Computed values

crystal; space group; case; experiment; functional; remark; result
Hg3Bi2S2Cl8; C2/m; -; -; r2SCAN+D3(BJ); -; me* 1.43 m_e
Ca2CuO2Br2; -; 2D sheet; -; GGA-PBEsol; -; lowest optical phonon frequency at Γ (imaginary shown as negative) 55.83 cm-1
brannerite-type ZnV2O6; -; ε_biax = -2.4% in the (001) plane; unstrained ZnV2O6 (C2): volume = 11.07 Å³/atom (diffraction); GGA-PBEsol; -; volume per atom 10.9 A^3/atom
Al4AsSb3; Cm; 0.5 GPa; -; r²SCAN; -; volume per atom 27.5 A^3/atom
ZnSiCS; P3m1; -; -; HSE06@PBE; -; calculated smallest direct gap 3.301 eV
delta-NbN; -; constrained to the HfN lattice; -; GGA-PBEsol; without LO-TO splitting; highest Γ-point phonon frequency 308 cm-1
simple cubic Ge; Pm-3m; -; -; GGA-PBE; doubtful; average electron speed at the Fermi level 13.94 10⁵ m/s
B2AsSb; P3m1; -; -; WC; -; bulk elastic modulus 111 GPa